DFT results

At the PET-MAD-S 1.6 (machine-learned potential) level, Bi1 In1 Ni1 Zn1 in #156 shows a volume of 20 Å^3/atom.
At the MACE-MPA-0 (machine-learned potential) level, Hf1 O5 Ti2 in #8 (biaxial ε∥ = -1.2%, (001) plane) shows a volume of 12 Å^3/atom.
According to WC, Mg1 N2 Pb1 in #166 has a volume of 13 Å^3/atom.
At the PBEsol level, Li1 Pt2 Zr1 in #225 (pressure: 6 GPa) shows a volume of 15 Å^3/atom.
At the SevenNet-0 (machine-learned potential) level, L10 PtNi (pressure: 16 GPa) shows a volume of 13 Å^3/atom.
At the r2SCAN level, C1 N1 Nb1 Zr1 in #99 (+1.5% uniaxial strain parallel to [001]) shows a volume of 12 Å^3/atom.
At the vdW-DF2 level, Ge3 Si3 Sn2 in #8 (+1% uniaxial strain parallel to [100]) shows a volume of 28 Å^3/atom.
According to PET-OMAD-S (machine-learned potential), N3 Nb1 Ta1 V1 in #156 (+2% uniaxial strain parallel to [1-100]) has a volume of 10 Å^3/atom.
At the PBEsol level, A15 Nb3Ge in Pm-3n shows a volume of 17 Å^3/atom. In experiments on it, the volume is 17.25 Å³/atom (diffraction).
At the optB88-vdW level, Bi2 Ge1 Se2 Te2 in #25 shows a volume of 33 Å^3/atom.
At the LDA level, As1 Ru2 Te1 in #25 shows a volume of 17 Å^3/atom.
At the rev-vdW-DF2 level, Cd1 O6 Sn3 Zn2 in #99 shows a volume of 17 Å^3/atom.
According to GFN1-xTB (tight binding), C7 Si5 in #156 has a volume of 11 Å^3/atom.
According to PET-OMat-S (machine-learned potential), Ti3AlB in Pm-3m has a volume of 16 Å^3/atom.
According to PBEsol, Cr1 O6 W1 in #127 has a volume of 12 Å^3/atom.
According to vdW-DF-cx, Al2 K1 Na1 Te4 in #97 (-1.5% uniaxial strain parallel to [001]) has a volume of 30 Å^3/atom.